Task: estimate the SevenNet-0 (machine-learned potential) result for wurtzite AlSb.
Answer: atomic volume 30.2 Å3/atom
Experiment gives AlSb (F-43m) a volume of 28.86 Å³/atom (diffraction).

Q: What does GGA-PBE give for CrAs (Pnma) (-2.4% biaxial strain in the (100) plane)?
A: The magnetic moment per atom is 1.18 μB per atom.
Experiment gives CrAs (zincblende, F-43m) a saturation moment per atom of 1.5 μB (film, 300 K, epitaxial on GaAs(001), field in plane, SQUID magnetometry).

Q: What does SevenNet-0 (machine-learned potential) give for SnGe2Se3 (Cm) (+0.8% biaxial strain in the (001) plane)?
A: The energy relative to the unstrained structure is 0.387 meV per atom and the average in-plane stress (σ$_{xx}$ + σ$_{yy}$)/2 (tensile > 0) is 0.293 GPa.

Q: What does GGA-PBE give for LaLuO$_{3}$ (P3m1) ((0001) biaxial strain, ε = -1.6%)?
A: The energy relative to the unstrained structure is 6.640 meV per atom and the average in-plane stress (σ$_{xx}$ + σ$_{yy}$)/2 (tensile > 0) is -4.451 GPa.

Q: What does PET-OMat-S (machine-learned potential) give for Ga$_{5}$AlP$_{6}$ (P3m1) ((0001) biaxial strain, ε = -1%)?
A: The energy relative to the unstrained structure is 2.318 meV per atom and the average in-plane stress (σ$_{xx}$ + σ$_{yy}$)/2 (tensile > 0) is -1.838 GPa.

Q: What does GGA-PBEsol give for famatinite Ga$_{3}$AlAs$_{4}$?
A: The hole effective mass m$_{h}$* harmonically averaged over directions is 0.112 m_0.

Q: What does rVV10 give for NbReMo$_{2}$S$_{8}$ (P$\bar{6}$m2)?
A: The DOS within ~0.4 eV of E$_{F}$ is 0.416 states/eV per atom, the Voigt–Reuss–Hill shear modulus is 26.20 GPa, the Young's modulus (Voigt–Reuss–Hill average) is 67.55 GPa, the elastic constant C$_{11}$ is 150.8 GPa, the elastic constant C$_{12}$ is 67.87 GPa and the elastic constant C$_{13}$ is 12.33 GPa.

Task: estimate the GGA-PBE result for La2NiSiO6 (P-1).
Answer: atomic volume 11.4 Å3/atom

Task: estimate the GGA-PBEsol result for TiSiC$_{2}$ (P3m1) (+1.5% biaxial strain in (0001), no Poisson relaxation) (remark: doubtful).
Answer: static dielectric constant 23.4

Task: estimate the PET-OMat-S (machine-learned potential) result for CdZnTe$_{2}$ (R3m) ((0001) biaxial strain, ε = -1.2%).
Answer: atomic volume 32.3 Å3/atom

Task: estimate the SCAN result for Ga3AgSn (R3m).
Answer: DOS within ~0.2 eV of E$_{F}$ 0.336 states/eV per atom

Task: estimate the HSE06@PBE result for cubic perovskite CsCdF₃.
Answer: theoretical band gap E$_{g}$ 5.31 eV

Q: What does MACE-MPA-0 (machine-learned potential) give for Ta$_{5}$SiC$_{6}$ (P31m)?
A: The atomic volume is 12.6 Å3/atom.

Q: What does GGA-PBEsol give for an ultrathin sheet of Bi$_{5}$SbS$_{9}$ (biaxial strain ε$_{∥}$ = +2%)?
A: The E$_{vac}$ − E$_{CBM}$ is 5.52 eV.

Task: estimate the r²SCAN result for La$_{2}$AsO$_{2}$ (I4/mmm).
Answer: density 5.961 g/cm^3, avg. NN distance r$_{NN}$ 2.588 Å, length of lattice vector a 3.983 Å, unit cell dimension c 13.51 Å and mean As-site bond distance (CN = 20) 3.776 Å

Q: What does PET-OMat-S (machine-learned potential) give for FeCoNi$_{2}$ (Pmm2)?
A: The frequency of the lowest Γ-point optical mode (negative values denote imaginary frequencies) is 114.2 cm-1.